Mg2Zn3Se5 (space group R3m)
functional: DFT-LDA
mean electron mass: 0.11 electron masses

trigonal ordered Si0.5Ge0.5 (space group P3m1), -1.5% uniaxial strain along [1-100], other dimensions held
functional: PET-OMAD-S (machine-learned potential)
remark: without LO-TO splitting
top optical phonon: 465 cm⁻¹
observed: Si0.5Ge0.5 (diamond-type random alloy, Fd-3m): highest zone-centre phonon 490 cm⁻¹ (film, 300 K, Raman scattering)

Al2NP (space group P-4m2)
functional: MACE-MPA-0 (machine-learned potential)
energy of formation: -0.84 eV per atom

rhombohedral ordered Ta1.5Nb1.5Ge (space group R32), +0.75% uniaxial strain along [0001]
functional: DFT (PBE)
density of states within about 0.2 eV of the Fermi level: 1.213 states/eV per atom

NiPO3 (space group C2/m)
functional: rev-vdW-DF2
energy of formation: -1.42 eV per atom

α-MoTe2, +1% uniaxial strain along [11-20]
functional: r²SCAN+rVV10
volume: 25.9 Å³ per atom
observed: unstrained MoTe2 (P63/mmc): volume 24.96 Å³/atom (diffraction)

rhombohedral ordered KCl0.5Br0.5 (space group R-3m), -1.5% uniaxial strain along [11-20]
functional: SevenNet-l3i5+D3(BJ) (machine-learned potential)
lowest optical phonon at the zone centre (negative if imaginary): 84.32 cm⁻¹

hexagonal SrO (space group P6_3/mmc), started as P63/mmc
functional: GW (G₀W₀@PBE)
computed band gap: 4.58 eV
observed: SrO (phase not stated): band gap 5.7 eV (indirect, approximate)